{"formula": "BiInS3", "sg": "#62", "case": "(0 0 1) face, 6.5 Å thin film", "xc": "HISS", "computed minimum direct band gap [eV]": 3.202, "measured": "BiInS3 (Pnma): band gap 1.3 eV (film, 500 nm, optical absorption)"}
{"formula": "Cd5S4Se", "sg": "I-4", "case": "(100) surface, 9.3 Å film", "xc": "HSE", "computed minimum direct band gap [eV]": 1.998}
{"formula": "WMoAl2N4", "sg": "#156", "case": "(11-20) face, 6.0 Å thin film", "xc": "r2SCAN+SOC", "computed minimum direct band gap [eV]": 0.588}
{"formula": "La4N2O3", "sg": "#12", "case": "(0 1 0) face, 7.3 Å thin film", "xc": "EV93", "computed minimum direct band gap [eV]": 1.169}
{"formula": "WMo2S3Te3", "sg": "#8", "case": "2D sheet, 1 ML", "xc": "DFT-LDA", "computed minimum direct band gap [eV]": 1.258}
{"formula": "ZrSnO4", "sg": "#15", "xc": "r2SCAN+rVV10", "computed minimum direct band gap [eV]": 4.214}
{"formula": "CsRbBi2S4", "sg": "#5", "case": "(1 0 0) face, 19.6 Å thin film", "xc": "r²SCAN", "computed minimum direct band gap [eV]": 2.177}
{"formula": "MgHgSe2", "sg": "#8", "case": "(0 1 0) face, 6.4 Å thin film", "xc": "HSE03", "computed minimum direct band gap [eV]": 2.205}
{"formula": "Lu2O2Se", "sg": "#164", "case": "(11-20) face, 7.4 Å thin film", "xc": "GGA-PBEsol", "computed minimum direct band gap [eV]": 1.983}
{"formula": "BaMgF4", "case": "slab model of the (010) surface, around 7 angstroms thick, outermost fluorine swapped out for hydrogen", "xc": "HSE", "computed minimum direct band gap [eV]": 4.476}
{"formula": "Mg2Cd2HgS5", "sg": "#8", "case": "(0 1 0) face, 6.1 Å thin film", "xc": "HISS", "computed minimum direct band gap [eV]": 3.495}
{"formula": "Mo2SSeTe2", "sg": "#8", "case": "2D sheet, 2 layers thick", "xc": "HSE06+D3", "computed minimum direct band gap [eV]": 1.617}
{"formula": "InGaP2", "sg": "Cm", "case": "(010) surface, 8.0 Å film", "xc": "HISS", "computed minimum direct band gap [eV]": 2.628, "measured": "bulk Ga0.5In0.5P (alloy, F-43m): band gap 1.9 eV (298 K, direct, random alloy (disordered Ga/In))"}
{"formula": "Zn2Ge3O8", "case": "slab model of the (100) surface, approximately 10 Å thick, indexed in the unit cell of the ordered structure", "xc": "HSE12s", "computed minimum direct band gap [eV]": 5.017}
{"formula": "CaCO3-IIIb", "sg": "P-1", "case": "(100) surface, 8.7 Å film", "xc": "HSE", "computed minimum direct band gap [eV]": 5.968}
{"formula": "monoclinic Cu2SiS3", "sg": "Cc", "xc": "HSE", "computed minimum direct band gap [eV]": 2.479, "measured": "band gap 2.56 eV (powder)"}
{"formula": "LiCl", "case": "slab model of the (110) surface, around 12 angstroms thick, outermost lithium swapped out for silver", "xc": "r²SCAN", "computed minimum direct band gap [eV]": 2.363}
{"formula": "HgSe", "sg": "#31", "case": "(1 0 0) face, 7.9 Å thin film", "xc": "DFT-LDA", "remark": "doubtful: a label or description may not fit the structure that was computed", "computed minimum direct band gap [eV]": 0.348, "measured": "bulk HgSe (F-43m): band gap 0.0 eV (zero-gap material)"}
{"formula": "Hf3S4SeTe", "sg": "#8", "xc": "HSE06+D3", "computed minimum direct band gap [eV]": 0.918}
{"formula": "Sn3Se4", "sg": "#12", "case": "(0 0 1) face, 6.2 Å thin film", "xc": "HSE", "computed minimum direct band gap [eV]": 1.722}
{"formula": "rutile MgF2", "sg": "P42/mnm", "xc": "AM05", "computed minimum direct band gap [eV]": 6.667, "measured": "band gap 12.0 eV"}
{"formula": "CdHg2STe2", "sg": "Imm2", "case": "(100) surface, 8.9 Å film", "xc": "HSE", "computed minimum direct band gap [eV]": 1.209}
{"formula": "B4PAs2Sb", "sg": "#8", "xc": "HISS+SOC", "computed minimum direct band gap [eV]": 2.043}
{"formula": "CsIF", "sg": "#139", "case": "(1 1 0) face, 9.3 Å thin film", "xc": "HSE", "computed minimum direct band gap [eV]": 3.368}
{"formula": "Ba2MgF6", "case": "slab model of the (100) surface, ≈8-Å-thick layer with the outermost F substituted by Br, indices in the ordered crystal's lattice basis", "xc": "HSE", "computed minimum direct band gap [eV]": 5.488}
{"formula": "Zr3Se4Te2", "sg": "#12", "case": "2D sheet, 1 ML", "xc": "HSE06+D3(BJ)", "computed minimum direct band gap [eV]": 0.721}
{"formula": "ZrS2IBr", "sg": "#2", "case": "2D sheet, 1 ML", "xc": "TM", "computed minimum direct band gap [eV]": 1.595}
{"formula": "LiBaInCl6", "sg": "P312", "case": "(11-20) surface, 13.1 Å film", "xc": "HISS", "computed minimum direct band gap [eV]": 5.104}
{"formula": "RbLiO", "sg": "Pnma", "case": "(110) surface, 9.2 Å film", "xc": "HSE", "computed minimum direct band gap [eV]": 1.996}
{"formula": "KAs", "sg": "#19", "xc": "HSE", "computed minimum direct band gap [eV]": 1.323}
{"formula": "ScBi2S4Cl", "sg": "C2/m", "xc": "HSE", "computed minimum direct band gap [eV]": 2.923}
{"formula": "Rb5H3Cl2", "sg": "#12", "case": "(1 0 0) face, 6.2 Å thin film", "xc": "HSE", "computed minimum direct band gap [eV]": 3.401}